Calculated properties

## ordered InSe0.5S0.5 (P3m1), at 3 GPa
PBE+D3(BJ) results
V/N: 25.6 Å3/atom

## Ni5PdGeSi5 (Pmm2)
MACE-MPA-0 (machine-learned potential) results
remark: doubtful; without LO-TO splitting
highest Γ-point phonon frequency: 347 cm⁻¹

## RhHfGe (P-62m)
r2SCAN results
V/N: 16.2 Å3/atom

## ThB12 (Fm-3m), +2.4% biaxial strain in the (111) plane
LDA results
V/N: 8.5 Å3/atom

## MnCaF5 (C2/c)
PBE+U results
E_f: -3.43 eV atom⁻¹

## zinc-blende GaAs (F-43m), -1.5% uniaxial strain along [111]
GFN1-xTB (tight binding) results
V/N: 23.9 Å3/atom
measured: unstrained GaAs (F-43m): volume = 22.59 Å³/atom (diffraction)

## Mg3PbSe2Te2 (Pm)
PBE results
V/N: 33.1 Å3/atom

## NbYSe2Te2 (P-6m2)
rev-vdW-DF2 results
V/N: 27.1 Å3/atom